DFT results

compound  symmetry  system  method  remark  calculated band-gap energy [eV]  experiment
As2TlO4F  No. 12  -  B3PW91  -  2.5  -
Cd4SSe2Te  I-42m  -  HSE  -  1.5  -
K2PI5  I4mm  -  DD-RSH-CAM  -  3.2  -
RbMgAuS2  Cmme  -  RS-DDH  -  3.8  -
LaLu2In3  P4/mmm  -  HSE  -  0.0  -
Cu2CdSiSSe3  No. 8  -0.8% [100] uniaxial strain  HSE  -  1.7  -
Ti2Ir  No. 139  -  r2SCAN+SOC  -  0.0  -
CdZn6S7  R3m  +1.8% shear strain between [11-20] and [0001]  PBE0  -  3.4  -
Cd4SSe3  Cm  -  TASK  -  2.1  -
Zr3SSeTe4  P3m1  +1% biaxial strain in the (0001) plane  HSE03+SOC  -  0.0  -
Mg2CoSn  No. 194  +2% [11-20] uniaxial strain  HSE  -  0.0  -
HfSiO4  No. 125  -  DD-PBE0  -  6.4  HfSiO4 (amorphous): band gap = 6.0 eV
Ba2MgCdGa6  No. 21  -  MS2  -  0.0  -
KNa7Se4  P-43m  -  HSE  -  3.0  -
As2SSe2  No. 166  -  HSE06+D3  -  1.0  As2SSe2 (amorphous): optical gap = 1.62 eV (298 K, glass; edge at 15% transmission, 0.178 cm thick (absorption about 8 cm-1), optical transmission)
W2IrPt  No. 47  -  HSE  -  0.0  -
Ba2CaCl6  P-62m  on the lattice of Ba2SrCl6  HSE  -  5.7  -
beta-PbO2  P42/mnm  -  HSE12s  -  0.7  optical gap = 1.7 eV (β)
InGa2Al3N6  P3m1  -  optB88-vdW  -  1.2  -
K4SnGeSe2Te2  No. 6  -  HSE  -  1.3  -
2H delafossite AgAlO2  -  +2% [0001] uniaxial strain  LDA  -  1.5  unstrained AgAlO2 (Pna21): band gap = 2.83 eV
SrPtO3  Imma  -  LDA  doubtful: the gap is so narrow that the bands may be crossed or inverted  0.1  -
K2YbCl4  No. 139  -  r2SCAN+SOC  doubtful: the gap is so narrow that the bands may be crossed or inverted  0.1  -
IrNiCu  No. 156  -  MVS  -  0.0  -
cubic Cs2AgBiCl6  -  biaxially strained by -2.4% in the (001) plane  PBE0  -  3.4  unstrained Cs2AgBiCl6 (double perovskite, Fm-3m): band gap = 2.77 eV
InAl2N3  No. 119  under an applied pressure of 10 GPa  AM05  -  2.2  -
CdHgSTe  No. 8  under +2.4% shear between [010] and [001]  HSE12  -  0.9  -
NbReMo2Se8  No. 25  biaxially strained by -1.5% in the (010) plane  rVV10  -  0.0  -
trigonal AgC2N3  P3121  +1% uniaxial strain along [1-100]  r²SCAN  -  3.7  -
t-ZrO2  -  under an applied pressure of 15 GPa  HSE  -  5.7  ZrO2 (tetragonal, P42/nmc) at ambient pressure: band gap = 5.8 eV
LaAgSi  No. 109  biaxially strained by -2.4% in the (001) plane  r²SCAN  -  0.0  -
Ba2MgF6  No. 139  biaxially strained by +1.5% in the (001) plane  B1WC  -  8.7  -